Task: estimate the LDA (VWN) result for RbBiTe2 (space group R-3m).
Answer: calculated bandgap energy 0.98 eV

Task: estimate the LAK result for As₃O₄I (space group P4/mmm, tetragonal).
Answer: DOS within ~0.2 eV of E_F 0.041 states/eV per atom

Q: What does DFT (LDA) give for BaCuBi (space group P6̄m2, hexagonal)?
A: The compression modulus is 49 GPa.

Q: What does DFT-HSE06 give for LaAuSe₂ (space group Pnnm, orthorhombic) (-3% (010) biaxial strain)?
A: The calculated minimum vertical band gap is 2.231 eV, the E_strained − E_unstrained is 6.202 meV per atom and the half-trace of the in-plane stress tensor (compression negative) is -1.167 GPa.

Task: estimate the HLE17 result for ε-InSe (space group P-6m2) (+1.2% biaxial strain in the (0001) plane).
Answer: calculated bandgap energy 0.66 eV
When unstrained InSe (P-6m2) is measured, the band gap is 1.31 eV (4 K, near-band-edge photoluminescence peak).

Task: estimate the DFT-HSE06 result for BSi₂P (space group I4̄2d, tetragonal) (at 8 GPa).
Answer: volumetric strain -5.434 %

Q: What does r2SCAN+D3(BJ)-ATM give for SnGeSiO₆ (space group P312, trigonal)?
A: The formation energy per atom is -2.22 eV/atom.

Q: What does DFT-PBEsol give for LaGeAl₃ (space group I4mm, tetragonal)?
A: The formation energy per atom is -0.41 eV/atom.